DFT results

compound  space group  case  functional  result  measured
AlCuRu  I4mm, #107  -  DFT-r2SCAN  mean density of states in a window of roughly ±0.2 eV centred on EF 0.955 states/eV per atom; mean Fermi speed 2.997 10⁵ m/s; Drude ħω_p (rms average over x, y and z) 4.794 eV; ħω_p,ab 5.086 eV; Drude ħω_p (c-axis component) 4.148 eV; ρ × λ (directional average) 7.785 10⁻¹⁶ Ω m²  -
rhombohedral CuO2Sc  -  -1.2% uniaxial strain along [0001]  DFT-r2SCAN  atomic volume 12.8 Å³/atom  unstrained CuO2Sc (R-3m): volume = 12.75 Å³/atom (diffraction)
BLaPtRh2  P4/mmm, #123  -  DFT-PBEsol  K0 187 GPa  -
Cd4MgTe5  I-4, #82  -  DFT-PBEsol  Debye temperature ΘD from the average sound velocity 162.9 K  -
copper aluminum disulfide  P3m1, #156  -  DFT-r2SCAN  highest Γ-point phonon frequency of the simulation cell 535.7 1/cm  -
In2Ga4NP4As  P1  -0.5% biaxial strain in the (100) plane  DFT-r2SCAN  strain energy 0.506 meV per atom; mean in-plane stress σ∥ (positive = tensile) -0.799 GPa  -
CsH4KRb2  P4/mmm, #123  -  DFT-PBEsol  directional harmonic mean hole mass ⟨1/mh*⟩⁻¹ 0.692 m0; G_Hill 8.76 GPa; modulus of elasticity (Hill average) 21.17 GPa; highest Γ-point phonon frequency of the simulation cell 630.6 1/cm; isotropic Poisson ratio (VRH) 0.209; aggregate compressional wave velocity VP 2.965 km/s  -
LiNaNb2O6  Pmm2, #25  -  DFT-PBEsol  low-frequency dielectric constant 72.8  -